Simulation summary

tetragonal CaF6LiPd (#102) | r2SCAN | magnetic moment on the palladium atom: 0.61 μ_B
rhombohedral ClLi4N (#166) | HSE06 | calculated direct band gap: 3.04 eV | calculated Eg^SOC: 2.83 eV
monoclinic C11H20N2O2 (#7) | r2SCAN+rVV10 | ⟨q_Bader⟩(C): 0.37 e | ⟨q_Bader⟩(H): 0.06 e | ⟨q_Bader⟩(O): -1.27 e | ⟨q_Bader⟩(N): -1.33 e
hexagonal GaMgPr (#189) | r2SCAN | 11 component of the elastic stiffness tensor in Voigt notation: 101 GPa | 12 component of the elastic stiffness tensor in Voigt notation: 29.5 GPa | 13 component of the elastic stiffness tensor in Voigt notation: 39.1 GPa | 33 component of the elastic stiffness tensor in Voigt notation: 100 GPa | 44 component of the elastic stiffness tensor in Voigt notation: 57.5 GPa
monoclinic C7H12Cl6N6O6 (#5) | r2SCAN+rVV10 | C 2p orbital occupancy per atom: 1.9 | centre of gravity of the occupied C 2p states with respect to the top of the valence band: -6.31 eV | H 1s orbital occupancy per atom: 0.5 | centre of gravity of the occupied H 1s states with respect to the top of the valence band: -7.39 eV | O 2p orbital occupancy per atom: 4.8 | centre of gravity of the occupied O 2p states with respect to the top of the valence band: -3.00 eV
cubic Ni5PdSe8 (#216) | r2SCAN | shortest Ni–Se distance: 2.33 Å | shortest Pd–Se distance: 2.41 Å
AgIn2 (I41/amd) | r2SCAN | cell volume per atom: 22.5 Å^3/atom; vs experimental value: AgIn2 (I4/mcm): volume 22.17 Å³/atom (diffraction)
monoclinic CeNa3Pa2Te6 (#12) | r2SCAN+rVV10 | partial DOS of Ce 5d states at EF per eV and Ce atom: 0.52 | partial DOS of Ce 4f states at EF per eV and Ce atom: 0.87 | partial DOS of Pa 6d states at EF per eV and Pa atom: 0.51 | partial DOS of Pa 5f states at EF per eV and Pa atom: 2.10 | partial DOS of Te 5s states at EF per eV and Te atom: 0.004 | partial DOS of Te 5p states at EF per eV and Te atom: 0.065